Calculated properties

Crystal & Space group & System & Theory & Remark & Result & lab value \\
\hline
Hf-Ir-Au-Al compound Hf$_3$IrAu$_2$Al$_3$ & P$\bar{6}$2m, #189 & - & PET-OMAD-S (machine-learned potential) & - & bulk modulus B$_0$ 147 GPa & - \\
FePtCu2 & I-4m2 & (100) surface, 3.7 Å film & DFT (PBEsol) & - & magnetic moment 0.84 μ_B/atom & - \\
AgAlO2 & Pna21 & (100) surface, 10.7 Å film & HISS+SOC & - & theoretical E$_{gap}$ 2.68 eV & bulk AgAlO2 (Pna21): band gap 2.83 eV \\
lithium barium zirconium sulfide (Li$_2$Ba$_2$ZrS$_5$) & C2/m, #12 & (010) surface, 4.0-Å-thick slab & optB88-vdW & doubtful: it includes the strain energy of another functional's geometry & specific surface energy 0.63 J/m^2 & - \\